{"formula": "Hf3CO2", "sg": "Immm", "case": "-2% biaxial strain in the (001) plane", "xc": "HISS+SOC", "volume [Å³ per atom]": 11.8}
{"formula": "Ag5MgSr", "sg": "I-4m2", "case": "uniaxially strained by -0.75% along [001]", "xc": "r2SCAN", "mean transverse strain [%]": 0.196}
{"formula": "Sn3Rh5", "sg": "Cmmm", "xc": "optB88-vdW", "remark": "doubtful: it includes the strain energy of another functional's geometry", "formation energy [eV per atom]": -0.24}
{"formula": "Zr2Pt2GePb", "sg": "R3m", "xc": "HSE06", "calculated band gap [eV]": 1.21}
{"formula": "CuSi2P3", "sg": "Cm", "xc": "r2SCAN", "lattice constant a [Å]": 6.432, "lattice constant b [Å]": 11.03, "lattice constant c [Å]": 3.683, "density [g/cm³]": 3.296, "mean distance to the nearest neighbour [Å]": 2.235, "mean distance from Cu to its 4 nearest neighbours [Å]": 2.260}
{"formula": "K2Ag4BiAs", "sg": "Pmm2", "xc": "PBEsol", "remark": "without LO-TO splitting", "highest zone-center phonon [cm⁻¹]": 182}
{"formula": "AuSc", "sg": "P4/nmm", "xc": "MACE-MPA-0 (machine-learned potential)", "volume [Å³ per atom]": 20.5, "experimental value": "AuSc (Pm-3m): volume 19.14 Å³/atom (diffraction)"}
{"formula": "InLuC3N6", "sg": "R3c", "xc": "r2SCAN+SOC", "hole mass (harmonic mean over directions) [m_e]": 1.304, "energy of mixing from Lu2C3N6 and In2C3N6 in the R-3c structure [meV/atom]": 7.609}
{"formula": "CsRbCaFI3", "sg": "Imm2", "xc": "MS-B86bl", "formation energy [eV per atom]": -2.03}
{"formula": "MgCaPH", "sg": "R-3m", "xc": "PBEsol", "formation energy [eV per atom]": -0.81}
{"formula": "Ga3P2As", "sg": "P3m1", "xc": "HSE12", "calculated band gap [eV]": 2.31}
{"formula": "D022 Al3V", "xc": "vdW-DF-cx", "density of states within about 0.2 eV of the Fermi level [states/eV per atom]": 0.249, "mean Fermi velocity [10⁵ m/s]": 2.004}
{"formula": "InMgSrK", "sg": "F-43m", "xc": "HSE06", "calculated band gap [eV]": 0.00}
{"formula": "Sn3S5Se", "sg": "P31m", "case": "+0.75% biaxial strain in the (0001) plane", "xc": "PET-OMAD-S+D3(BJ) (machine-learned potential)", "remark": "without LO-TO splitting", "highest zone-center phonon [cm⁻¹]": 320}
{"formula": "Sn3C5", "sg": "P-43m", "xc": "SCAN", "volume [Å³ per atom]": 12.9}
{"formula": "SiSn", "sg": "Pmma", "case": "at 2 GPa", "xc": "mBJ", "calculated band gap [eV]": 0.21}
{"formula": "Cu2Ga2Se3S", "sg": "C2", "xc": "PET-OMAD-S (machine-learned potential)", "transverse speed of sound in a polycrystal [km/s]": 2.306, "elastic Debye temperature [K]": 280.5}
{"formula": "Ti2Si3C5", "sg": "R3m", "xc": "PBEsol", "calculated band gap [eV]": 0.96}
{"formula": "MgY5", "sg": "P-6m2", "case": "lattice fixed to that of Ca5Mg", "xc": "r2SCAN", "resistivity times mean free path, ρλ (along c) [10⁻¹⁶ Ω m²]": 27.35}
{"formula": "Cu5Ti", "sg": "F-43m", "xc": "PBEsol", "Drude plasma energy (mean over directions) [eV]": 3.574, "resistivity times mean free path, ρλ (mean over directions) [10⁻¹⁶ Ω m²]": 9.600, "Poisson's ratio (Hill average)": 0.310, "longitudinal speed of sound in a polycrystal [km/s]": 5.576, "transverse speed of sound in a polycrystal [km/s]": 2.925, "elastic Debye temperature [K]": 421.5}
{"formula": "MgAl2O4", "sg": "Cmcm", "case": "+2.25% uniaxial strain along [100], other dimensions held", "xc": "OFR2", "calculated smallest direct gap [eV]": 5.213}
{"formula": "ZnBa2H6", "sg": "P-3m1", "xc": "r2SCAN", "formation energy [eV per atom]": -0.46}
{"formula": "Sr2CN2ClBr", "sg": "Cm", "xc": "OFR2", "calculated band gap [eV]": 4.31}
{"formula": "Zn2CdMgTe4", "sg": "Amm2", "xc": "PBEsol", "remark": "doubtful", "static dielectric constant": 10.7}